PBE gives the yttrium scandium indium nitride YSc2InN4 (I-4m2) a formation energy of -1.26 eV/atom.
LDA predicts that Sr4MoWCr2O12 (I4/mmm) (remark: not the ground state) has a formation energy of -2.88 eV/atom.
PET-MAD-S 1.6 (machine-learned potential) gives Cd2Zn3Se4Te (Imm2) a formation energy of -0.76 eV/atom.
MACE-MPA-0 (machine-learned potential) predicts that PtSeTe (P3m1) has a formation energy of -0.40 eV/atom.
RPBE predicts that SnSi2Ge3 (I-4m2) (remark: doubtful: it includes the strain energy of another functional's geometry) has a formation energy of 0.11 eV/atom.
PBEsol predicts that the hafnium zirconium niobium nitride HfZrNbN3 (Imm2) has a formation energy of -1.73 eV/atom.
PET-OMAD-S (machine-learned potential) predicts that a sheet of InSb3Se4Te2 has a formation energy of -0.21 eV/atom.
MACE-MPA-0+D3(BJ) (machine-learned potential) predicts that the hafnium oxide HfO2 (Pca21) has a formation energy of -3.79 eV/atom. In the lab, HfO2 (phase not stated) shows a formation enthalpy of -273.6 kcal/mol, or -3.955 eV/atom (298.15 K, combustion calorimetry).
MACE-MPA-0+D3(BJ) (machine-learned potential) gives ScAlTaNbO8 (Cm) a formation energy of -3.14 eV/atom.
r2SCAN gives the indium aluminum nitride InAl2N3 (Cmc21) a formation energy of -1.06 eV/atom.
SevenNet-l3i5 (machine-learned potential) predicts that Ba3MgZn2B3O9F3 (R3) has a formation energy of -2.72 eV/atom.
PBEsol predicts that In2H2ClF3 (Fmmm) has a formation energy of -1.33 eV/atom.
PET-OMat-S+D3(BJ) (machine-learned potential) predicts that a 2D sheet of zinc cadmium chloride Zn3CdCl8 (R-3m) (1 monolayer) has a formation energy of -1.28 eV/atom.
PET-OMat-S (machine-learned potential) gives GeSi5 (Imm2) a formation energy of 0.01 eV/atom.
PBE predicts that CuSbS2 (Pmn21) (remark: doubtful: it includes the strain energy of another functional's geometry) has a formation energy of -0.16 eV/atom. When CuSbS2 (Pnma) is measured, the formation enthalpy is -126.9 kJ/mol (powder, 298 K, EMF with a Cu+ solid electrolyte).
r2SCAN predicts that LiAsSe2 (C2/m) (remark: doubtful: it includes the strain energy of another functional's geometry) has a formation energy of -0.61 eV/atom.